Simulation summary

Compound & Symmetry & System & Functional & Remark & Result & lab value \\
\hline
Pca2₁ ZrO$_2$ with 3.12% Y on cation sites and 1.56% F on anion sites & - & zero external stress, random alloy modelled by one Zr$_{31}$YO$_{63}$F SQS & r2SCAN+rVV10 & not checked against measurements & a-axis lattice constant 5.278 Å; b 5.070 Å; c-axis lattice constant 5.095 Å & - \\
wurtzite AlN co-doped with Mg (16.7% of cation sites) and Ti (16.7% of cation sites) & - & (0001) film, +1% epitaxial strain, one Al$_{32}$Mg$_8$Ti$_8$N$_{48}$ SQS supercell & r2SCAN & not checked against measurements & a-axis lattice constant 3.221 Å; c-axis lattice constant 4.968 Å & - \\
La-doped layered hexagonal GaN (8.33% of cation sites, layers held flat) & - & on a wurtzite-phase (0001) template at +2% epitaxial strain, single quasirandom Ga$_{44}$La$_4$N$_{48}$ supercell & LDA & not checked against measurements & a-axis lattice constant 3.287 Å; c-axis lattice constant 4.948 Å & - \\
rutile TiO2 with 1 Be for Ti and 1 O vacancy in 16 formula units & - & lowest arrangement found, stress-free, space group P1, the ideal rutile cell's axes a ≤ b & r2SCAN+rVV10 & not checked against measurements; the rutile cell is partly reconstructed; the rutile cell can't hold a distortion that may lower it & a-axis lattice constant 4.578 Å; lattice constant b 4.640 Å; c lattice parameter 2.938 Å; cell volume per formula unit 31.20 Å³; maximum deviation of the cell angles from 90° 0.8 degrees & - \\
WAlB & Cmcm & - & r2SCAN & - & cell parameter a 3.2034 Å; lattice constant b 13.911 Å; c lattice constant 3.1062 Å & a = 3.202, b = 13.906, c = 3.102 Å (single crystal, 293 K, single-crystal diffraction, on the paper's own axes) \\
orthorhombic Lu$_2$NiSn$_6$ & Cmmm & a < c < b & r2SCAN & - & cell parameter a 4.303 Å; lattice constant b 22.418 Å; c lattice constant 4.355 Å & a = 4.301, b = 22.278, c = 4.366 Å (diffraction, on the paper's own axes) \\
zinc blende Al$_{0.67}$Sc$_{0.33}$N with O on 6.25% of the anion sites and compensating vacancies on 2.08% of the cation sites & - & zero external stress, random alloy modelled by one Al$_{31}$Sc$_{16}$N$_{45}$O$_3$ SQS & r2SCAN & not checked against measurements & a-axis lattice constant 4.535 Å & - \\
wurtzite GaN co-doped with Mg (25% of cation sites) and Ge (25% of cation sites) & - & zero external stress, random alloy modelled by one Ga$_{24}$Mg$_{12}$Ge$_{12}$N$_{48}$ SQS & HSE06 & not checked against measurements & a-axis lattice constant 3.214 Å; c-axis lattice constant 5.181 Å & - \\
zinc-blende Al$_{0.67}$Sc$_{0.33}$N doped with 6.25% Ca on the cation sublattice and compensated by 2.08% vacancies on the N sublattice & - & zero external stress, random alloy modelled by one Al$_{29}$Sc$_{16}$Ca$_3$N$_{47}$ SQS & LDA & not checked against measurements & a-axis lattice constant 4.548 Å & - \\
anatase TiO2 with 1 Ga for Ti and 1 Cl for O in 8 formula units & - & lowest arrangement found, stress-free, space group P1, the ideal anatase cell's axes a ≤ b & LDA & not checked against measurements & a-axis lattice constant 3.671 Å; lattice constant b 4.146 Å; c lattice parameter 9.319 Å; cell volume per formula unit 35.45 Å³; maximum deviation of the cell angles from 90° 0.2 degrees & - \\
superlattice of alternating (100) layers of anatase TiO$_2$ and HfO$_2$ & - & 1 and 1 cation planes in turn, stress-free, space group P21/m, the ideal anatase cell's axes & r2SCAN+rVV10 & not checked against measurements & a-axis lattice constant 3.911 Å; lattice constant b 3.868 Å; c lattice parameter 10.004 Å; cell volume per formula unit 37.81 Å³; maximum deviation of the cell angles from 90° 2.1 degrees & - \\
GaN (wurtzite), Lu content 41.7% of cation sites & - & zero external stress, random alloy modelled by one Ga$_{28}$Lu$_{20}$N$_{48}$ SQS & r2SCAN+rVV10 & not checked against measurements & a-axis lattice constant 3.405 Å; c-axis lattice constant 5.282 Å & - \\
half-Heusler AuMgSn & - & - & RPBE & - & cell parameter a 6.5785 Å & a = 6.41 Å (diffraction) \\
wurtzite AlN with Er on 50% of the cation sites & - & stress-free, one quasi-random Al24Er24N48 cell & LDA & not checked against measurements & a-axis lattice constant 3.461 Å; c-axis lattice constant 5.052 Å & - \\
o-Hf$_{0.5}$Zr$_{0.5}$O$_2$ (Pca2₁, polar) & - & (111) film, +2% epitaxial strain, one Hf$_{16}$Zr$_{16}$O$_{64}$ SQS supercell & r2SCAN+rVV10 & not checked against measurements & a-axis lattice constant 5.299 Å; b 5.082 Å; c-axis lattice constant 5.096 Å & - \\
Ca-doped rutile TiO$_2$ with 1 Ca replacing Ti and 2 interstitial H per 16 formula units & - & lowest-energy config. found, stress = 0, SG P1, ideal rutile axes, a ≤ b & LDA & not checked against measurements; the rutile cell can't hold a distortion that may lower it & a-axis lattice constant 4.506 Å; lattice constant b 4.667 Å; c lattice parameter 2.961 Å; cell volume per formula unit 31.12 Å³; maximum deviation of the cell angles from 90° 1.3 degrees & - \\
cubic AlY & Pm$\bar{3}$m & - & PBEsol & - & cell parameter a 3.564 Å & a = 3.754 Å (CsCl type, 298 K) \\
cubic zinc-blende AlN with 16.7% of the cations substituted by Mg and 8.33% by Ta & - & zero external stress, random alloy modelled by one Al$_{36}$Mg$_8$Ta$_4$N$_{48}$ SQS & r2SCAN & not checked against measurements & a-axis lattice constant 4.466 Å & - \\
tetragonal Cs$_2$In$_3$ & I4/mmm & - & r2SCAN & - & cell parameter a 6.973 Å; c lattice constant 16.762 Å & a = 6.91, c = 16.512 Å (diffraction) \\
Be,O-codoped wurtzite GaN with 8.33% of the cation sites occupied by Be and 8.33% of the anion sites by O & - & zero external stress, random alloy modelled by one Ga$_{44}$Be$_4$N$_{44}$O$_4$ SQS & LDA & not checked against measurements & a-axis lattice constant 3.125 Å; c-axis lattice constant 5.088 Å & - \\
rutile TiO2 with 2 La for Ti and 1 O vacancy in 8 formula units & - & lowest arrangement found, (001) film at -2% biaxial strain, space group P1, the ideal rutile cell's axes a ≤ b & r2SCAN+rVV10 & not checked against measurements; the rutile cell is partly reconstructed & a-axis lattice constant 4.903 Å; lattice constant b 4.963 Å; c lattice parameter 3.179 Å; cell volume per formula unit 37.64 Å³; maximum deviation of the cell angles from 90° 11.9 degrees & - \\
Al$_{0.67}$Sc$_{0.33}$N (wurtzite), Ga content 16.7% of cation sites & - & (0001) film, +3% epitaxial strain, one Al$_{24}$Sc$_{16}$Ga$_8$N$_{48}$ SQS supercell & LDA & not checked against measurements & a-axis lattice constant 3.347 Å; c-axis lattice constant 4.751 Å & - \\
rock salt AlN with Be on 12.5% of the cation sites and Si on 12.5% of the cation sites & - & stress-free, one quasi-random Al36Be6Si6N48 cell & r2SCAN+rVV10 & not checked against measurements & a-axis lattice constant 3.991 Å & - \\
Lu-doped layered hexagonal AlN (33.3% of cation sites, layers held flat) & - & on a wurtzite-phase (0001) template at -3% epitaxial strain, single quasirandom Al$_{32}$Lu$_{16}$N$_{48}$ supercell & LDA & not checked against measurements & a-axis lattice constant 3.192 Å; c-axis lattice constant 4.805 Å & - \\
rock salt GaN with Er on 16.7% of the cation sites & - & stress-free, one quasi-random Ga40Er8N48 cell & r2SCAN & not checked against measurements & a-axis lattice constant 4.433 Å & - \\
polar orthorhombic ZrO$_2$ (space group 29) with a cation-site Ce fraction of 6.25% & - & (001) film, 0% epitaxial strain, one Zr$_{30}$Ce$_2$O$_{64}$ SQS supercell & PBEsol & not checked against measurements & a-axis lattice constant 5.274 Å; b 5.077 Å; c-axis lattice constant 5.098 Å & - \\
Mg-doped layered hexagonal ZnO (41.7% of cation sites, layers held flat) & - & zero external stress, random alloy modelled by one Zn$_{28}$Mg$_{20}$O$_{48}$ SQS & LDA & not checked against measurements & a-axis lattice constant 3.414 Å; c-axis lattice constant 4.273 Å & - \\
rock salt Al0.67Sc0.33N with In on 2.08% of the cation sites & - & stress-free, one quasi-random Al31Sc16InN48 cell & r2SCAN+rVV10 & not checked against measurements & a-axis lattice constant 4.228 Å & - \\
wurtzite GaN co-doped with Ca (16.7% of cation sites) and Si (16.7% of cation sites) & - & zero external stress, random alloy modelled by one Ga$_{32}$Ca$_8$Si$_8$N$_{48}$ SQS & LDA & not checked against measurements & a-axis lattice constant 3.207 Å; c-axis lattice constant 5.163 Å & - \\
Y-doped rocksalt Al$_{0.67}$Sc$_{0.33}$N with 4.17% of the cation sites substituted & - & zero external stress, random alloy modelled by one Al$_{30}$Sc$_{16}$Y$_2$N$_{48}$ SQS & r2SCAN & not checked against measurements & a-axis lattice constant 4.263 Å & - \\
TiO$_2$ in its anatase form & - & film with +3% equibiaxial strain in the (112) plane, C2/c symmetry, undistorted anatase axes ordered a ≤ b & LDA & not checked against measurements & a-axis lattice constant 3.755 Å; lattice constant b 3.755 Å; c lattice parameter 9.636 Å; cell volume per formula unit 33.88 Å³; maximum deviation of the cell angles from 90° 3.1 degrees & - \\
rutile TiO$_2$/SiO$_2$ (100) superlattice & - & 2 and 1 cation planes in turn, stress-free, space group Pnnm, the ideal rutile cell's axes & r2SCAN+rVV10 & not checked against measurements & a-axis lattice constant 4.477 Å; lattice constant b 4.458 Å; c lattice parameter 2.854 Å; cell volume per formula unit 28.49 Å³ & - \\